Calculated properties

Within SOGGA11, MnNi3 (R-3m) is found to have a volume of 12.3 Å³/atom. In the lab, MnNi3 (Pm-3m) shows a volume of 11.60 Å³/atom (diffraction). BaAl2Se2Te2 (Cccm) (+2% axial strain along [100] at fixed cross-section) was studied in r²SCAN+D4+SOC, where its computed smallest direct gap equals 2.899 eV. Cs2Sr2BiAs (P4mm) was studied in PET-OMAD-S (machine-learned potential), where its volume equals 44.0 Å³/atom. chalcopyrite magnesium germanium diphosphide was studied in HSE06 hybrid DFT, where its computed band gap equals 2.13 eV. When MgGeP2 (sphalerite, F-43m) is measured, the band gap is 2.0 eV. Within DFT (PBEsol), La3Zn2Ga (P4/mmm) (under biaxial strain of -0.75% in the (100) plane) is found to have a volume of 25.1 Å³/atom. Within DFT (PBEsol), CsBaAs (P4/nmm) is found to have a bulk modulus of 15 GPa. Within PET-OMAD-S (machine-learned potential), HfPd2Pt (P4/mmm) is found to have a volume of 15.6 Å³/atom. Ag2AuGaF6 (C2/m) was studied in r2SCAN meta-GGA, where its lattice constant a equals 6.994 Å, its lattice constant b equals 8.448 Å, its lattice constant c equals 5.068 Å, its density equals 7.082 g/cm³ and its β of the conventional cell equals 110.9 °. HfTi3S8 (R-3m) was studied in PET-OMAD-S (machine-learned potential), where its shear modulus (Hill average) equals 29.76 GPa, its Young's modulus (Hill average) equals 74.11 GPa, its highest zone-centre vibration of the computed cell equals 363.1 cm⁻¹, its Poisson's ratio (Hill average) equals 0.245, its longitudinal speed of sound in a polycrystal equals 4.618 km/s and its transverse speed of sound in a polycrystal equals 2.683 km/s. RbBeCl3 (Cmc21) (+1.6% uniaxial strain along [001]) was studied in TASK, where its computed band gap equals 8.88 eV. Within HSE06+BSE, KBaSF (P4/nmm) is found to have a binding energy of the lowest direct exciton of 0.671 eV, an energy of the lowest bright exciton of 3.119 eV and a refractive index at 589 nm with excitons of 2.140. Within optB86b-vdW+U, AgErS2 (R-3m) (at the lattice parameters of KErS2) is found to have a largest spin moment on one atom of 2.915 μB. CaHfN2 (R-3m) was studied in r2SCAN meta-GGA, where its lattice constant a equals 3.274 Å, its lattice constant c equals 16.76 Å, its density equals 7.894 g/cm³ and its mean distance to the nearest neighbour equals 2.293 Å. Within HSE06 hybrid DFT, Sc4Zr2ZnGaC2 (I4/mmm) is found to have an energy of formation of -0.68 eV/atom. Within HSE06 hybrid DFT, ordered Hf0.5Ti0.5Mo (Fm-3m) is found to have a computed band gap of 0.00 eV. TiAuZnSi (Pmmm) was studied in DFT (PBEsol), where its lowest optical phonon at the zone centre (negative if imaginary) equals 85.27 cm⁻¹. SrO2 (Immm) (+1% uniaxial strain along [100]) was studied in r2SCAN meta-GGA (remark: without LO-TO splitting), where its top optical phonon equals 880 cm-1. As measured, unstrained SrO2 (I4/mmm) has a highest zone-centre phonon of 865 cm⁻¹ (powder, Raman). wurtzite magnesium selenide (under biaxial strain of +0.75% in the (11-20) plane) was studied in DFT (PBEsol), where its volume equals 26.3 Å³/atom. Within DFT (PBEsol), Au2AgAl (P4/mmm) is found to have an energy of formation of -0.26 eV/atom. NiPtAs2 (P-3m1) was studied in WC, where its computed band gap equals 0.00 eV. SrPd2P4 (I4/mmm) was studied in HSE06 hybrid DFT, where its computed band gap equals 0.00 eV. Within vdW-DF3-opt1, Y2Ag (I4/mcm) is found to have a volume of 26.4 Å³/atom. Within mTASK, ordered In0.2Ga0.8As (R3m) is found to have a computed band gap of 0.94 eV. Measurements on In0.2Ga0.8As (alloy, F-43m) find a band gap of 1.13 eV (film, 300 K, direct; epitaxial single crystal on (100) GaAs, n = 1e17-1e18 cm-3, electroreflectance). Within HISS, ZnHf4InC2 (P-6m2) is found to have a density of states within about 0.2 eV of the Fermi level of 0.325 states/eV per atom. Within r²SCAN+D3(BJ), AlBr2I (P-1) (at 2 GPa) is found to have a lowest optical phonon at the zone centre (negative if imaginary) of 44.68 cm⁻¹. Within optB88-vdW, Li2MgCdN2 (R3m) is found to have a computed band gap of 0.40 eV. Al2Si2O7 (C2/m) was studied in r²SCAN+D3(BJ)-ATM, where its mean electron mass equals 0.43 m_e. Zn6S3Se2Te (P3m1) (+1.5% biaxial strain in the (0001) plane) was studied in HSE06 hybrid DFT, where its lattice constant a equals 4.044 Å, its lattice constant c equals 19.44 Å, its density equals 4.669 g/cm³, its mean distance to the nearest neighbour equals 2.414 Å, its shortest distance from Zn to its first shell of neighbours equals 2.356 Å and its longest distance from Zn to its first shell of neighbours equals 2.661 Å. In4NP3 (R3m) was studied in HSE06 hybrid DFT, where its energy of formation equals -0.09 eV/atom. NiZnF4 (I-4) was studied in DFT (PBEsol), where its net moment equals 0.33 μB/atom. Ru5Ni (P-6m2) (under uniaxial strain of +2.4% in the [1-100] direction) was studied in r2SCAN meta-GGA, where its volume equals 13.3 Å³/atom. In4SbBi3 (P-43m) was studied in optB88-vdW (remark: without LO-TO splitting), where its top optical phonon equals 146 cm-1.